DFT (PBE) gives monoclinic Ta5NbN6 [#8] (-2% uniaxial strain along [010]) a lattice constant a of 10.51 Å, a unit-cell edge length b of 5.730 Å, a lattice parameter c of 5.257 Å, a calculated density of 13.10 g/cm³, an average nearest-neighbor distance of 2.091 Å and a shortest N nearest-neighbour distance of 2.055 Å.
DFT (PBEsol) predicts that Ga2NP [Pm] (-1% biaxial strain in the (100) plane) has a lattice constant a of 6.123 Å, a unit-cell edge length b of 3.470 Å, a lattice parameter c of 11.48 Å, a calculated density of 5.022 g/cm³, an average nearest-neighbor distance of 2.068 Å and a shortest N nearest-neighbour distance of 1.938 Å.
DFT (PBE) gives cubic Zr4Co7Ge6 [#229] (+3.6% biaxial strain in the (111) plane) a lattice constant a of 8.021 Å, a calculated density of 7.823 g/cm³, an average nearest-neighbor distance of 2.525 Å, a shortest Co nearest-neighbour distance of 2.428 Å, a distance from Co to its farthest first-shell neighbor of 2.571 Å and a lattice strain perpendicular to the (111) planes of -1.971 %.
DFT (PBE) predicts that tetragonal ordered Sn0.25Si0.25Ge0.5 [#115] has a lattice constant a of 4.158 Å, a lattice parameter c of 5.933 Å, a calculated density of 4.728 g/cm³, an average nearest-neighbor distance of 2.514 Å, a shortest Ge nearest-neighbour distance of 2.472 Å and a distance from Ge to its farthest first-shell neighbor of 2.641 Å.
DFT (PBE) predicts that T2-MgAl2C2 has a lattice constant a of 3.390 Å, a lattice parameter c of 5.820 Å, a calculated density of 2.933 g/cm³ and an average nearest-neighbor distance of 2.111 Å. In experiments on it, a = 3.377, c = 5.807 Å (single crystal, single-crystal X-ray diffraction).
DFT (PBE) gives tetragonal HfZr2SnO8 [#115] a lattice constant a of 3.610 Å, a lattice parameter c of 10.69 Å, a calculated density of 7.242 g/cm³ and an average nearest-neighbor distance of 2.063 Å.
PBE+D3(BJ) gives monoclinic SnGeSb4Te8 [#8] (-1.5% biaxial strain in the (100) plane) a lattice constant a of 27.87 Å, a unit-cell edge length b of 4.220 Å, a lattice parameter c of 7.316 Å, a calculated density of 6.584 g/cm³, an average nearest-neighbor distance of 2.967 Å and a shortest Sn nearest-neighbour distance of 2.961 Å.
DFT (PBEsol) gives trigonal ordered Mg0.5Cd0.5Te [#156] (-1.5% biaxial strain in the (0001) plane) a lattice constant a of 4.507 Å, a lattice parameter c of 7.558 Å, a calculated density of 4.895 g/cm³, an average nearest-neighbor distance of 2.780 Å, a shortest Mg nearest-neighbour distance of 2.767 Å and a distance from Mg to its farthest first-shell neighbor of 2.792 Å.